Calculations on Nb4N5 (I4/m) with PBE yield an electronic DOS in a window of about ±0.2 eV centered on the Fermi energy of 0.215 states/eV per atom.
Calculations on HfZr2WN4 (P3m1) (at 4.5 GPa) with LDA yield an electronic DOS in a window of about ±0.2 eV centered on the Fermi energy of 0.447 states/eV per atom.
With PBEsol, we obtain for Co$_2$Th (P6/mmm) (remark: doubtful: the average over energy may be far from the value at the Fermi level itself, and can even change the other way) an electronic DOS in a window of about ±0.2 eV centered on the Fermi energy of 1.176 states/eV per atom.
When Co2MnSi (Fm-3m) is measured, the ordered moment is 3.57 μB (Heusler, for Mn). Calculations on Heusler Co$_2$MnSi (Fm$\bar{3}$m) with WC yield an electronic DOS in a window of about ±0.2 eV centered on the Fermi energy of 0.303 states/eV per atom, an average Fermi velocity of 5.132 10⁵ m/s, a spin polarization ratio near the Fermi energy of 98.42 % and a maximum site-projected spin moment of 2.865 μ_B.
In experiments on PtCo (P4/mmm), the ordered moment is 1.7 μB (for Co, on a powder). Calculations on PtCo (Pm$\bar{3}$m) with PBEsol yield an electronic DOS in a window of about ±0.2 eV centered on the Fermi energy of 1.680 states/eV per atom, a spin polarization ratio near the Fermi energy of -82.15 % and a maximum site-projected spin moment of 1.920 μ_B.
With PBE, we obtain for Cu3Au-type Zn$_3$Ti an electronic DOS in a window of about ±0.2 eV centered on the Fermi energy of 0.808 states/eV per atom, an average Fermi velocity of 3.543 10⁵ m/s, a G$_H$ of 44.26 GPa, a VRH-averaged elastic modulus E of 115.7 GPa, an elastic stiffness coefficient c$_{11}$ of 126.2 GPa and an elastic stiffness coefficient c$_{12}$ of 86.52 GPa.
With LDA, we obtain for PbSn$_2$Si (P3m1) an electronic DOS in a window of about ±0.2 eV centered on the Fermi energy of 0.217 states/eV per atom and an average Fermi velocity of 4.326 10⁵ m/s.
Calculations on tungsten mononitride (P6$_3$mc) (under 8 GPa pressure) with PBE yield an electronic DOS in a window of about ±0.2 eV centered on the Fermi energy of 0.668 states/eV per atom, an average Fermi velocity of 4.062 10⁵ m/s and an enthalpy difference with respect to the WC-type structure of 89.47 meV per atom.
Calculations on Ni$_3$FeSi$_4$ (R3) with PBEsol yield an electronic DOS in a window of about ±0.2 eV centered on the Fermi energy of 0.381 states/eV per atom.
With MS2, we obtain for Mo₃P₅TaW (No. 156) an electronic DOS in a window of about ±0.2 eV centered on the Fermi energy of 0.375 states/eV per atom.
With PW91, we obtain for AlPd$_2$Si$_2$ (P$\bar{3}$m1) (fixed Co$_2$AlSi$_2$ cell) an electronic DOS in a window of about ±0.2 eV centered on the Fermi energy of 0.253 states/eV per atom.
When PdTe2 (P-3m1) is measured, the melting point is 1025 K. Calculations on 1T-palladium ditelluride with r²SCAN yield an electronic DOS in a window of about ±0.2 eV centered on the Fermi energy of 0.460 states/eV per atom, an average Fermi velocity of 6.545 10⁵ m/s and a melting temperature of 909.8 K.
Calculations on Co$_3$Ru$_2$Mo (P3m1) with PBEsol yield an electronic DOS in a window of about ±0.2 eV centered on the Fermi energy of 1.160 states/eV per atom, a spin polarization ratio near the Fermi energy of -4.66 % and a maximum site-projected spin moment of 1.228 μ_B.
Calculations on Ni3Al (Fm-3m) with WC yield an electronic DOS in a window of about ±0.2 eV centered on the Fermi energy of 0.712 states/eV per atom and an average Fermi velocity of 3.092 10⁵ m/s.
With r²SCAN, we obtain for Mo₂P₄TaW (No. 38) an electronic DOS in a window of about ±0.2 eV centered on the Fermi energy of 0.371 states/eV per atom.
Calculations on ordered Hf$_{0.5}$Zr$_{0.5}$Br$_{1.5}$Cl$_{1.5}$ (P31m) with LDA (remark: doubtful: the average over energy may be far from the value at the Fermi level itself, and can even change the other way) yield an electronic DOS in a window of about ±0.2 eV centered on the Fermi energy of 0.376 states/eV per atom.
With AM05, we obtain for Mo$_3$Nb (Pm$\bar{3}$n) an electronic DOS in a window of about ±0.2 eV centered on the Fermi energy of 0.757 states/eV per atom.
With PW91+SOC, we obtain for simple cubic bismuth an electronic DOS in a window of about ±0.2 eV centered on the Fermi energy of 0.602 states/eV per atom and an average Fermi velocity of 12.21 10⁵ m/s.
With SCAN, we obtain for Al$_2$NiTa (I$\bar{4}$m2) (-1.5% strain applied along the [001] axis) an electronic DOS in a window of about ±0.2 eV centered on the Fermi energy of 0.750 states/eV per atom and an average Fermi velocity of 3.351 10⁵ m/s.
Calculations on Ni$_6$FeMn (P4/mmm) (biaxial ε$_∥$ = -2.4%, (110) plane) with PBEsol yield an electronic DOS in a window of about ±0.2 eV centered on the Fermi energy of 0.767 states/eV per atom, a spin polarization ratio near the Fermi energy of -32.17 % and a maximum site-projected spin moment of 3.283 μ_B.
Calculations on TaZrPb$_2$O$_6$ (P4/mmm) (under 8 GPa pressure) with PBEsol yield an electronic DOS in a window of about ±0.2 eV centered on the Fermi energy of 0.417 states/eV per atom.
Calculations on BaHg2As2 (I4/mmm) (-2.4% uniaxial strain along [110]) with LAK yield an electronic DOS in a window of about ±0.2 eV centered on the Fermi energy of 0.286 states/eV per atom.
Calculations on ruthenium with PBEsol yield an electronic DOS in a window of about ±0.2 eV centered on the Fermi energy of 0.782 states/eV per atom, an average Fermi velocity of 6.657 10⁵ m/s and a ΔE vs. FCC of -116.3 meV per atom.
Calculations on ordered MnSe$_{0.5}$Te$_{0.5}$ (P$\bar{6}$m2) with PBEsol (remark: doubtful) yield an electronic DOS in a window of about ±0.2 eV centered on the Fermi energy of 0.102 states/eV per atom.
With PBEsol, we obtain for Ag$_2$Au$_3$Pd$_2$Si$_3$ (P2/m) (remark: doubtful) an electronic DOS in a window of about ±0.2 eV centered on the Fermi energy of 0.302 states/eV per atom.
In experiments on Pd3Fe (Pm-3m), the ordered moment is 2.73 μB (ordered AuCu3 type, for Fe). With rSCAN, we obtain for L12 Pd3Fe (Pm-3m) an electronic DOS in a window of about ±0.2 eV centered on the Fermi energy of 0.618 states/eV per atom, an average Fermi velocity of 3.495 10⁵ m/s, a spin polarization ratio near the Fermi energy of -51.38 % and a maximum site-projected spin moment of 3.514 μ_B.
Calculations on Ir$_2$TiTa (P4/mmm) with optB88-vdW yield an electronic DOS in a window of about ±0.2 eV centered on the Fermi energy of 0.628 states/eV per atom.
Calculations on Ta$_2$NbTi$_2$C$_5$ (Imm2) with LAK yield an electronic DOS in a window of about ±0.2 eV centered on the Fermi energy of 0.312 states/eV per atom.
With PBE, we obtain for AuNb (P4/mmm) an electronic DOS in a window of about ±0.2 eV centered on the Fermi energy of 0.993 states/eV per atom and an average Fermi velocity of 5.112 10⁵ m/s.
Calculations on NbSiC2 (P3m1) with r²SCAN yield an electronic DOS in a window of about ±0.2 eV centered on the Fermi energy of 0.589 states/eV per atom and an average Fermi velocity of 2.942 10⁵ m/s.
Calculations on RhNb (P4/mmm) with LDA yield an electronic DOS in a window of about ±0.2 eV centered on the Fermi energy of 0.810 states/eV per atom, an average Fermi velocity of 6.162 10⁵ m/s, a Drude ħω_p (rms average over x, y and z) of 7.744 eV, a basal-plane Drude plasma energy ħω_p of 7.689 eV, an unscreened plasma frequency along c of 7.852 eV and a direction-averaged resistivity scaling figure of merit (ρ$_{0λ}$) of 5.615 10⁻¹⁶ Ω m².
Calculations on cubic perovskite NbSrO$_3$ (-2% strain applied along the [001] axis) with PBE yield an electronic DOS in a window of about ±0.2 eV centered on the Fermi energy of 0.230 states/eV per atom.